First-principles data

In the lab, Sb2S3 (Pnma) shows a smallest direct gap of 1.72 eV (single crystal, optical absorption). stibnite antimony(III) sulfide (Pnma) was studied in GLLB-SC, where its calculated minimum direct energy gap equals 2.311 eV.
Within HISS, pyrite platinum dinitride ((001) biaxial strain, ε = +0.8%) is found to have a calculated minimum direct energy gap of 3.351 eV.
Within DFT-HSE06, H-type lanthanum pyrosilicate (P-1) is found to have a calculated minimum direct energy gap of 6.892 eV.
Within HSE06+D3(BJ), diarsenic pentasulfide (C2/m) is found to have a calculated minimum direct energy gap of 2.154 eV.
Within HSE06+D3, nitronium nitrate (N2O5) (P63/mmc) (at 1 GPa) is found to have a calculated minimum direct energy gap of 3.184 eV.
HfSn2TiS8 (C2/m) was studied in DFT-HSE06, where its calculated minimum direct energy gap equals 0.998 eV.
In experiments on unstrained Ca3SiO (Imma), the band gap is 0.87 eV (powder, diffuse reflectance). Within DFT-HSE06, Ca3SiO (Imma) (-3% biaxial strain in the (010) plane) is found to have a calculated minimum direct energy gap of 0.292 eV.
Li2SnGeS4 (Cm) was studied in PBE0, where its calculated minimum direct energy gap equals 3.389 eV.
A sheet of In2Si2P3Br3 was studied in DFT-r2SCAN, where its calculated minimum direct energy gap equals 1.996 eV.
calcium metaborate (I4/m) was studied in r2SCAN0, where its calculated minimum direct energy gap equals 8.566 eV.
carbon diselenide (Pa-3) (under an applied pressure of 1 GPa) was studied in HSE06+D3, where its calculated minimum direct energy gap equals 3.295 eV and its enthalpy with the R-3c phase taken as zero equals 0.130 meV/atom.
Within SCAN+rVV10, C13H16Ru (P-1) (at 4 GPa) is found to have a calculated minimum direct energy gap of 3.520 eV.
Experiment gives unstrained Si (Cmcm) a smallest direct gap of 1.39 eV (powder, optical absorption edge). Experiment gives unstrained Si (phase not stated) a hole mass of 0.16 m_e (smallest effective mass). Within DFT-HSE06, open-framework elemental silicon (Si24) (Cmcm) (under uniaxial strain of +1.6% in the [001] direction, other dimensions fixed) is found to have a calculated minimum direct energy gap of 1.161 eV, a hole eff. mass (directional harmonic avg.) of 0.291 m_e, a total energy per atom referenced to zero strain of 2.571 meV/atom and a tension-positive uniaxial stress of 2.408 GPa.
Within HSE06+D3, C4H9NO2Se (P-1) (at the lattice parameters of C4H9NO2S) is found to have a calculated minimum direct energy gap of 5.299 eV.
Experimentally, InS (orthorhombic, Pnnm) has a smallest direct gap of 2.58 eV (single crystal, 10 K, optical absorption). indium(II) sulfide (I4/mmm) was studied in DFT-r2SCAN, where its calculated minimum direct energy gap equals 1.411 eV.
Within DFT-HSE06, CaN6 (Fddd) (-3.6% biaxial strain in the (100) plane) is found to have a calculated minimum direct energy gap of 4.585 eV, a total energy per atom referenced to zero strain of 9.759 meV/atom and a ⟨σ∥⟩ (tension positive) of -3.024 GPa.
Within DSH, KScO2 (P6_3/mmc) (under an applied pressure of 10 GPa) is found to have a calculated minimum direct energy gap of 7.741 eV.
Within evGW0@r2SCAN, Ge2H7NS (Cc) is found to have a calculated minimum direct energy gap of 5.075 eV.
Rb2I3Br (C2/m) was studied in optB86b-vdW, where its calculated minimum direct energy gap equals 1.952 eV.
Within DSH, Ag2I4BrCl (Pm) is found to have a calculated minimum direct energy gap of 3.034 eV.
Within DD-RSH-CAM, K2NaTa3O9 (P-3m1) (-2.4% biaxial strain in the (0001) plane) is found to have a calculated minimum direct energy gap of 4.630 eV.
Within DFT-r2SCAN, Pb4CdS3Se2 (R3m) ((11-20) biaxial strain, ε = -0.75%) is found to have a calculated minimum direct energy gap of 0.803 eV.
Within GW (G0W0 from r2SCAN), SbAlCl6 (C2/m) ((010) biaxial strain, ε = +0.5%) is found to have a calculated minimum direct energy gap of 6.135 eV.
BaSc2Te4O12 (P-1) (-2.4% strain applied along the [100] axis) was studied in sX-LDA, where its calculated minimum direct energy gap equals 4.611 eV and its optical transition energy (median) equals 8.509 eV.
TlVF8 (Amm2) (at the lattice parameters of TlNbF8) was studied in DFT (LDA), where its calculated minimum direct energy gap equals 2.342 eV.
Within DFT-HSE06, CsInCdCl6 (P312) is found to have a calculated minimum direct energy gap of 5.076 eV.
B1 magnesium monosulfide was studied in DFT-HSE06, where its calculated minimum direct energy gap equals 4.871 eV and its relative energy vs. the sphalerite-type polymorph equals -22.45 meV/atom.
GeSSe (Pm) was studied in HSEsol, where its calculated minimum direct energy gap equals 0.510 eV.
Ba2CdS3 (P-3m1) was studied in DD-r2SCANH, where its calculated minimum direct energy gap equals 3.431 eV.
Within DFT-r2SCAN, Cd5HgS3Te3 (Cm) is found to have a calculated minimum direct energy gap of 0.675 eV.
C8H2F4O4 (C2/m) (under an applied pressure of 4.5 GPa) was studied in DD-RSH-CAM, where its calculated minimum direct energy gap equals 7.349 eV.
LaScAl2O6 (P-3m1) (+1.5% uniaxial strain along [11-20], other dimensions held) was studied in DFT-r2SCAN, where its calculated minimum direct energy gap equals 4.285 eV.